Simulation summary

When hexagonal LiNi4Sn5 (space group P-6m2, no. 187) is calculated with DFT-PBEsol, the ρ(300 K) for 8 nm × 8 nm wire is 13.4 μΩ-cm.

When hexagonal Ba2Cd2I (space group P63/mmc, no. 194) is calculated with r2SCAN+rVV10, the formation energy per atom is -0.9 eV per atom.

When orthorhombic Li6GeSi2O9 (space group Cmc21, no. 36) is calculated with at 0 K, r2SCAN, the largest linear electro-optic coefficient at constant strain is 2.16 pm/V, the clamped n³r along the optimal direction is 9.7 pm/V and the largest clamped electro-optic figure of merit n³r/ε with ε along the field is 1.31 pm/V.

When orthorhombic Na4CuAgAs2 (space group Pmma, no. 51) is calculated with r2SCAN+rVV10, the formation energy per atom is -0.4 eV per atom.

We ran PBEsol, for the best-conducting or the mean polarisation on orthorhombic LiAu3Al4Ge (space group Imm2, no. 44) (wavelength: 633, thickness: 10) and found that its energy of the first plasmon for the polarisation of highest conductivity or averaged over polarisations is 15.08 eV.

When tetragonal BaPd2Al2 (space group I4/mmm, no. 139) is calculated with DFT-r2SCAN, the theoretical density is 5.92 g/cm^3, the energy relative to the most stable decomposition products is 85 meV/atom, the cohesive energy is 4.16 eV per atom and the DOS(E_F) is 0.56 per eV per atom.

We ran DFT-PBEsol on tetragonal NaHo3Ni4B16 (space group I-4m2, no. 119) and found that its formation energy per atom is -0.5 eV per atom.

We ran DFT-r2SCAN on hexagonal Re3Al (space group P63/mmc, no. 194) and found that its magnetization M is 0.0 Bohr magnetons per atom.

We ran r2SCAN+rVV10 on orthorhombic YAlC (space group Cmcm, no. 63) and found that its hyperbolic window width ΔE is 0.00 eV, its C* value in CIELAB colour space is 6, its CIELAB L* is 73, its redness (a*) is -5, its yellowness (b*) is 3 and its plasma energy (minimum over polarisation directions) is 2.35 eV.

We ran r2SCAN+rVV10 on hexagonal TlInSe2 (thallium indium diselenide) (space group P63/mmc, no. 194) and found that its theoretical density is 7.44 g/cm^3 and its cohesive energy is 3.25 eV per atom. When TlInSe2 (tetragonal, I4/mcm) is measured, the density is 7.18 g/cm³ (single crystal, 293 K).

We ran r2SCAN+rVV10 on Ca5MgP4 (space group Pnma) (remark: without LO-TO splitting) and found that its maximum zone-center phonon frequency (no LO-TO splitting) is 368 1/cm.

We ran r2SCAN+rVV10 on hexagonal Li2PdTe (space group P63/mmc, no. 194) and found that its formation energy per atom is -0.7 eV per atom.

We ran r2SCAN+rVV10 on La2GeI2 (space group P-3m1) and found that its formation energy per atom is -1.5 eV per atom.

We ran vdW-DF3-opt2 on orthorhombic AlOCl (aluminum oxychloride) (space group Pmmn, no. 59) and found that its formation energy per atom is -2.6 eV per atom. As measured, it has a formation enthalpy of -794.8 kJ/mol (powder, 298 K, solution calorimetry).

When hexagonal MgGa2 (space group P63/mmc, no. 194) is calculated with anisotropic Eliashberg theory in PBEsol, the T_c obtained by solving the anisotropic Eliashberg equations is 1.0 K.

We ran DFT-r2SCAN on GeNbS4 (space group Amm2) and found that its theoretical density is 3.45 g/cm^3, its energy relative to the most stable decomposition products is 30 meV/atom, its cohesive energy is 4.47 eV per atom and its DOS(E_F) is 0.14 per eV per atom.